Computed values

Task: estimate the DFT-r2SCAN result for Tl₄SnS₄ (space group P4̄3m, No. 215).
Answer: calculated band gap 1.32 eV
When Tl4SnS4 (P21/c) is measured, the band gap is 1.31 eV.

Task: estimate the DFT-r2SCAN result for Ba2SrTi3O9 (space group Pmm2) (-1% uniaxial strain along [100]).
Answer: calculated band gap 2.25 eV

Task: estimate the SCAN result for MgZn₂O₃ (space group P3m1, No. 156) ((0001) in-plane biaxial strain of -0.75%).
Answer: calculated band gap 1.62 eV
Experimentally, MgZn2O3 (alloy, P63mc) has a band gap of 3.99 eV (film, optical transmission).

Q: What does DFT-PBEsol give for BaSrHf2Ag4Bi4 (space group R3m)?
A: The calculated band gap is 0.00 eV.

Q: What does PBE+D3(BJ) give for tetragonal silver monoiodide?
A: The calculated band gap is 1.22 eV.
As measured, AgI (wurtzite, P63mc) has a band gap of 2.8 eV (300 K).

Task: estimate the DFT-PBE result for 2H-carborundum.
Answer: calculated band gap 2.31 eV
Experimentally, it has a band gap of 3.3 eV (2H, indirect).

Q: What does PBE+D3 give for α-cristobalite SiO2 (space group P41212) (+1% uniaxial strain along [110])?
A: The calculated band gap is 5.98 eV.
When unstrained SiO2 (phase not stated) is measured, the band gap is 9.0 eV (indirect).

Task: estimate the DFT-HSE06 result for B₂NAs (space group P4̄m2, No. 115) ((110)-plane biaxial strain: +1%, cell clamped out of plane).
Answer: calculated band gap 0.92 eV